Simulation summary

r²SCAN run on Ta₃Cr₂Mo₄ [#164], [11̄00] axis strained uniaxially by +0.75% finished: unit cell dimension a = 4.470 Å, unit-cell edge length c = 8.095 Å, mass density = 12.28 g/cm³, average nearest-neighbor distance ⟨d_NN⟩ = 2.660 Å, min. Ta–1NN distance = 2.679 Å, distance from Ta to its farthest first-shell neighbor = 2.774 Å
EAM (force field) run on Fe₅Pt₄Ni [#47] finished: volume = 12 Å³ per atom
GGA-PBEsol run on MgNiSn₂O₆ [#146], ferromagnetic (101̄0) planes stacked antiferromagnetically finished: net magnetization = 0.0 μB per atom
HSE06+D3(BJ) run on AsOF [P21], +1% biaxial strain in the (010) plane finished: calculated min. direct gap = 5.673 eV
DD-r²SCANH run on PbZrO3 [Amm2], -1.5% uniaxial strain along [001] finished: calculated band-gap energy = 4.2 eV
r²SCAN run on Cd₄SeSPo₂ [#5] finished: volume = 32 Å³ per atom
GGA-PBEsol run on Co₃Ir [#71] finished: net magnetization = 1.4 μB per atom
PBEsol+DMFT run on Co₂Ni₂SnGe [#26] finished: largest screened d-shell local moment in the paramagnetic phase = 0.394 μB, instantaneous d-shell moment (maximum over sites) = 1.444 μB, quasi-particle mass in units of the bare band mass = 1.633
GGA-PBEsol run on MnCo₄Pd₄ [#139] finished: C13 = 165.9 GPa, C33 = 230.7 GPa, C44 = 110.2 GPa, largest on-site spin moment = 3.550 μB, Poisson's ratio (Hill) = 0.331, polycrystalline longitudinal sound velocity = 5.272 km s⁻¹
r²SCAN run on IrSn [#63] finished: mass density = 13.25 g/cm³, average nearest-neighbor distance ⟨d_NN⟩ = 2.703 Å, unit cell dimension a = 3.996 Å, lattice constant b = 6.912 Å, unit-cell edge length c = 5.643 Å, shortest Ir–X distance (X any atom) = 2.703 Å
HSE run on Nb2CuCS2 [P3m1] finished: calculated band-gap energy = 0.0 eV
r²SCAN+D3(BJ) run on C₄H₆I₂N₂Zn [#63], 0.5 GPa finished: volume = 16 Å³ per atom; vs lab value: C4H6I2N2Zn (Cmcm) at ambient pressure: volume 17.37 Å³/atom (220 K, diffraction)